DFT results

1. Na3FeP2 (Ibam): DFT-r2SCAN calculated band gap 0.8 eV
2. AgCuF6 (R-3): DFT-PBE calculated band gap 0.2 eV
3. CaGa2As2 (R-3m): DFT-HSE06 calculated band gap 0.4 eV
4. Sr2PaCmO6 (P21/c): DFT-HSE06 calculated band gap 4.6 eV
5. TlGa3 (Pmmn): DFT-r2SCAN calculated band gap 0.0 eV
6. YbBr2 (Pnma): r2SCAN+rVV10 calculated band gap 1.1 eV
7. Cs5Ni2Cl9 (C2/m): r2SCAN+U calculated band gap 3.0 eV
8. Rb2NiP2 (Pnma): DFT-HSE06 calculated band gap 2.0 eV
9. Hg3Cl2 (I4/mmm): r2SCAN+D3 calculated band gap 2.1 eV
10. Pd2S3Cl (C2/m): DFT-HSE06 calculated band gap 1.2 eV
11. Hf4TaNb3O18 (P1), NSP calculation: r2SCAN+rVV10 calculated band gap 2.9 eV
12. TlIO3 (R3m): G0W0 with spin-orbit coupling calculated band gap 4.2 eV
13. Cs2TlAlH6 (Fm-3m): DFT-HSE06 calculated band gap 1.8 eV
14. Li5Pt2H10 (P4/m): DFT-r2SCAN calculated band gap 0.0 eV
15. Cs2Co2O5 (P1): r2SCAN+U calculated band gap 1.7 eV
16. Na7O2I3 (I4/mmm): DFT-r2SCAN calculated band gap 2.9 eV
17. α-MoO3 (Pnma): DFT-HSE06 calculated band gap 3.3 eV; vs measured: band gap = 3.0 eV (orthorhombic layered)
18. NbI4 (Cc): DFT-HSE06 calculated band gap 0.9 eV
19. PdAsP (P213): DFT-r2SCAN calculated band gap 0.0 eV; vs measured: PdAsP (phase not stated): band gap = 0.45 eV
20. CoAlF6 (Fm-3m), no spin: DFT-PBE calculated band gap 0.7 eV
21. SiAs2O6F2 (P-3): r2SCAN+rVV10 calculated band gap 4.7 eV
22. AcFeTh2O6 (R-3m): r2SCAN+U calculated band gap 0.5 eV
23. LaF3 (P63/mmc): PBE0 calculated band gap 10.3 eV; vs measured: LaF3 (P-3c1): band gap = 9.7 eV
24. TlMo3O8 (P-3m1): DFT-HSE06 calculated band gap 1.9 eV